Si<sub>0.5</sub>Ge<sub>0.5</sub>(100)-(2×1), with one H on each dimer atom, etch step (*Ge)(*Si)SiF2 + HF(g) + H2O(g) → (*Si)SiF3 + *GeH + H2O(g) (HF breaking the Si-Ge back bond, with H2O as the proton's relay; once the site has reacted with 1 HF), at a site where one Si atom starts bonded to F at 1.60, F at 1.60, Si at 2.35, Ge at 2.38 Å, 1.22 nm² cell
functional: HSE06-D3(BJ)//r2SCAN+rVV10
remark: r2SCAN+rVV10 missed its lab check on barriers; a lower path may exist; one random arrangement of the alloy
E(TS) − E(adsorbed state): 1.27 eV
E<sub>TS</sub> − E<sub>separated</sub> reactants: 0.54 eV
reverse activation energy from the adsorbed products: 1.46 eV

gas-phase dissociative ionization e⁻ + aniline → C6H6N (SMILES [NH]c1ccccc1) + H⁺ + 2 e⁻
functional: CCSD(T)//ωB97X-D3(BJ)
thermodynamic threshold energy at 0 K: 17.48 eV

amorphous InGaZnO4 (cooled at 270 K/ps), H atom (neighbours Zn at 1.65 Å (which has 3 O), Ga at 1.80 Å (4 O); nearest O at 2.48 and 2.53 Å) at an O vacancy holding one H (charge +1; as H on metal; the missing O was bonded to 1 In and 2 Zn; nearest metals Zn at 1.8 Å, In at 2.2 Å, Zn at 2.3 Å, In at 2.8 Å and Ga at 3.1 Å)
functional: r²SCAN
remark: such values missed their lab check, which had only other elements; a learned potential made the glass; includes a lasting rearrangement of the glass
electric quadrupole coupling constant C_Q of the ²H nucleus: 0.069 MHz
EFG tensor asymmetry: 0.16

gaseous NiH2, name: nickel dihydride
functional: ωB97X-D3(BJ)
remark: a ground state's spin is unsure
ZPE correction: 0.264 eV

NbCl5 adsorbed on bare monoclinic ZrO2(-111), coverage 0.75 per nm², intact
functional: rev-vdW-DF2//r2SCAN+rVV10
remark: not checked against measurements
E<sub>slab</sub>+ads − E<sub>slab</sub> − E<sub>ads</sub>,free: -2.87 eV

bare Cu(111), reaction Hf(NMe2)4 → Hf(NMe2)3* + NMe2* (Hf(NMe2)4 = tetrakis(dimethylamido)hafnium) at a full inhibitor layer of 1-hexyne (bound by BuCCH → C6H9* + ½ H2; 6.1 per nm²), 1.48 nm² cell, gas at 10 Pa
functional: transition-state theory on rev-vdW-DF2//r2SCAN+rVV10
remark: not checked against measurements; a surface atom is drawn up, over an unknown barrier; from a constrained structure, not a true saddle; its electronic state is in doubt; with estimated vibrations
Arrhenius activation energy E<sub>a</sub> with the adsorbed state as initial state, T = 250 °C: 4.03 eV
log10 of the first-order rate constant for reaction of the adsorbed species, in s⁻¹, at 250 °C: -28.9
log10 of the reactive sticking coefficient at 250 °C: -45.2

isolated neutral K–Te atom pair, lowest electronic state found, relative to the separate atoms
functional: scalar-relativistic r2SCAN
remark: not checked against measurements
E<sub>int</sub> at R = 0.6 Å: 1017.1 eV
E<sub>int</sub> at R = 0.7 Å: 606.6 eV
E<sub>int</sub> at R = 0.8 Å: 384.8 eV
E<sub>int</sub> at R = 0.9 Å: 256.6 eV
E<sub>int</sub> at R = 1 Å: 175.7 eV
E<sub>int</sub> at R = 1.1 Å: 121.6 eV

TaN (space group P-6m2, hexagonal), WC-type structure, in tension along [10-10], other stresses relaxed
functional: r²SCAN
interatomic distance of the most elongated Ta-N neighbor pair at 12.5% strain in tension: 2.397 Å
interatomic distance of the most elongated Ta-N neighbor pair at 15% strain in tension: 2.446 Å
interatomic distance of the most elongated Ta-N neighbor pair at 17.5% strain in tension: 2.504 Å
interatomic distance of the most elongated Ta-N neighbor pair at 20% strain in tension: 2.580 Å
interatomic distance of the most elongated Ta-N neighbor pair at 22.5% strain in tension: 2.657 Å

*CH<sub>2</sub>CCHC → *CHCCHC + *H over Ru(10-15)
functional: rev-vdW-DF2
C-H bond length in the transition state (breaking bond): 1.56 Å
imaginary frequency of the transition state (magnitude, rigid slab): 856 cm⁻¹
Bader charge on the adsorbate in the transition state (net): -1.08 e
ZPVE correction to the forward barrier height: -0.18 eV

bulk CuCl2 (space group C2/m), etch reaction CuCl2(s) + en(g) → CuCl2(en)(g) (en = ethylenediamine)
functional: HSE06-D3(BJ)//r2SCAN+rVV10
remark: only r2SCAN+rVV10 has a lab check's verdict
ΔE<sub>overall</sub> per atom removed: 0.19 eV

Ir(111) under 3% of biaxial tension
functional: PBEsol
electron work function: 5.58 eV

crystalline GaF<sub>3</sub> (space group R-3c), etch reaction GaF3(s) + HNMe2(g) → GaF2(NMe2)(g) + HF(g)
functional: r2SCAN+rVV10
ΔE<sub>overall</sub> per atom removed: 3.16 eV

W2CoB2 (space group Immm)
functional: PBEsol
unit cell dimension a: 3.1613 Å
unit-cell parameter b: 4.5263 Å
lattice parameter c: 7.0481 Å
observed: a = 3.177, b = 4.564, c = 7.075 Å (diffraction, on the paper's own axes)

hexafluorobutadiene adsorbed on bare monoclinic HfO2(-111), coverage 0.76 per nm², reacted: split into C4F5 (on Hf and O) and F (on Hf), 1 C-F bond opened
functional: rev-vdW-DF2//r2SCAN+rVV10
remark: not checked against measurements; other products may be lower
reactive adsorption energy from the gas (negative if exothermic): -2.55 eV

amorphous Si<sub>3</sub>N<sub>4</sub> with surface densities of 4.3 NH<sub>2</sub> and 4.3 NH per nm², reaction Mo(CO)6 → MoC6O6(NH2)* (in which the surface's Si-N bond parts, with what it took from the surface in brackets) at a full inhibitor layer of trichloro(propyl)silane (bound by Si(nPr)Cl3 + H* → SiC3H7Cl2* + HCl; 2.6 per nm²), 1.16 nm² cell, gas at 10 Pa
functional: transition-state theory on optB88-vdW//r2SCAN+rVV10
remark: not checked against measurements; a higher saddle may lie on the way; an unconfirmed saddle; its edge-sharing tetrahedra may be unusually reactive; one patch of a glass that a learned potential made; the slab has a lower form; with estimated vibrations
log10 of the first-order rate constant for reaction of the adsorbed species, in s⁻¹, at 250 °C: -19.7

silicon (100) surface in the 2×1 reconstruction with one chlorine atom bonded to each dimer atom, Xe atom (no bond to the surface) of reacted XeF2 (split into Xe (with no bond to the surface) and 2 × F (on Si)), coverage 0.85 per nm²
functional: r2SCAN ΔSCF on r2SCAN+rVV10 geometries
remark: its lab check passed, but had no case like this; other products may be lower
binding energy E<sub>b</sub> of the xenon 3d5/2 level with respect to the vacuum level of the surface without adsorbates (calibrated to one measured line): 675.49 eV